* cubic Sb4SiSe8 (F-43m): DFT (PBEsol) median energy of the optical transitions 2.924 eV
* monoclinic PtCoMn4 (P21/m): DFT (PBEsol) (remark: doubtful) formation energy -0.07 eV/atom
* Ca2W2N5 (C2/m), (110) surface, 14.0 Å film: HSE06 hybrid DFT calculated smallest direct gap 0.673 eV
* tetragonal TaCo2Ni (P4/mmm), neutral nickel-on-tantalum antisite defect (Ni_Ta), 32-atom supercell: BEEF-vdW density of states within about 0.4 eV of the Fermi level 0.803 states/eV per atom, spin polarisation near the Fermi level -55.93 %, net spin moment of the cell 10.85 μB, largest spin moment on one atom 0.830 μB
* monoclinic Mg2BN2Br (C2/c), (010) surface, 9.9 Å slab: r2SCAN meta-GGA ionization energy 5.38 eV
* monoclinic ScAg8Zn2 (C2/m), (110) surface, 4.0 Å slab: HSE06 hybrid DFT work function 4.23 eV
* Sn2GeSi2 (C2/m), (100) surface, 10.4 Å film, hydrogen-capped: HSEsol (remark: doubtful: this k-mesh is coarse for a metal) electron affinity 3.74 eV
* Ti2Al3 (I4/mmm): DFT (PBEsol) elastic constant C33 185.9 GPa, elastic constant C44 9.08 GPa, Poisson's ratio (Hill average) 0.382
* cubic ScZrRuFe (F-43m), (110) surface, 4.5 Å slab: HSE03 (remark: doubtful: it includes the strain energy of another functional's geometry) surface energy 1.57 J/m2
* trigonal Th2NAsO (P3m1), neutral nitrogen vacancy defect (v_N), 30-atom supercell: MS-B86bl net spin moment of the cell 1.002 μB, largest spin moment on one atom 0.070 μB
* monoclinic Ca6SSe3Te2 (C2/m): SG4 formation energy -1.84 eV/atom
* CaCu2GeS4 (I-42m), (100) surface, 14.5 Å film: PBEsol+D3(BJ) electron affinity 3.86 eV
* RuIr3S8 (R-3): TASK density of states within about 0.4 eV of the Fermi level 0.579 states/eV per atom
* tetragonal Al7RhNi6Ag2 (I-42m): DFT (PBEsol) calculated band gap 0.00 eV
* Mg4PdZn2, (0001)-oriented slab, film thickness ~7 Å, plane indexed on the ordered lattice: BEEF-vdW work function 3.65 eV
* orthorhombic moly disilicide (Pnma): r2SCAN meta-GGA lattice constant a 6.049 Å, lattice constant b 3.334 Å, lattice constant c 8.376 Å
* orthorhombic Ba2Pd4As3Bi (C222): HISS density of states within about 0.4 eV of the Fermi level 0.429 states/eV per atom
* tetragonal CsNaPo (P4/nmm), (100) surface, 13.4 Å slab: DFT (PBEsol) electron affinity 2.44 eV
* monoclinic Mg2Co2Ge (C2/m), arsenic replacing germanium (As_Ge), 1-in-6 replacement: r2SCAN meta-GGA (remark: doubtful) substitution energy -0.53 eV
* L1₂-ordered Pt3Ag, rhodium replacing silver (Rh_Ag), 1-in-8 replacement: r2SCAN+SOC substitution energy -0.31 eV
* Ba2SrWO6 (C2/m): PET-OMAD-S (machine-learned potential) volume 15.6 Å³/atom
* Au4Ag2LiCd2 (Cm): PET-OMAD-S (machine-learned potential) formation energy -0.21 eV/atom
* scheelite-type lead molybdenum oxide: PET-OMat-S (machine-learned potential) volume 15.5 Å³/atom; vs measured: volume 14.90 Å³/atom (diffraction)
* tetragonal Sc2MoO6 (P42/mnm), neutral scandium-on-molybdenum antisite defect (Sc_Mo), 36-atom supercell: HSE06 hybrid DFT calculated widest gap near the Fermi level 1.842 eV, calculated gap between filled and empty levels 0.139 eV, net spin moment of the cell 3 μB, largest spin moment on one atom 0.651 μB
* Sn6CGe5 (P1), Si substituting for Ge (site 5 of 5), 1 in 10: DFT (PBEsol) density of states within about 0.4 eV of the Fermi level 0.199 states/eV per atom
* trigonal WAlN2 (P3m1): optB86b-vdW (remark: doubtful: it includes the strain energy of another functional's geometry) formation energy -0.87 eV/atom
* rhombohedral Bi2S2Se (R-3m): N12-SX calculated smallest direct gap 1.651 eV
* NaTeAsO5 (P-1): MACE-MPA-0 (machine-learned potential) volume 15.3 Å³/atom
* CaCuSb (P63/mmc): TPSS (remark: doubtful: the average over energy may be far from the value at the Fermi level itself, and can even change the other way) density of states within about 0.4 eV of the Fermi level 0.208 states/eV per atom
* rhombohedral IrRhCoNi (R3m): MACE-MPA-0 (machine-learned potential) shear modulus (Hill average) 126.0 GPa, Young's modulus (Hill average) 325.6 GPa, elastic constant C11 479.6 GPa, elastic constant C12 202.6 GPa, elastic constant C13 145.4 GPa, elastic constant C33 415.5 GPa
* tetragonal Rb4IrO4 (I4/m), neutral oxygen vacancy defect (v_O), 36-atom host supercell, chemical potentials taken from the elemental phases: DFT (PBEsol) (remark: not the ground state) formation energy 3.47 eV
* Rb4OBr2 (I4/mmm), (100) surface, 8.1 Å film: DFT (PBEsol) ionization energy 2.25 eV